How well do first-principles methods describe Pr2O2S (P-3m1)?

Lattice constant c
- calculated, GGA-PBEsol: 6.68 Å
- lab: 6.825 Å (hexagonal)
- lab: 6.827 Å (powder XRD)
- lab: 6.786 Å (powder, XRD pattern fitting)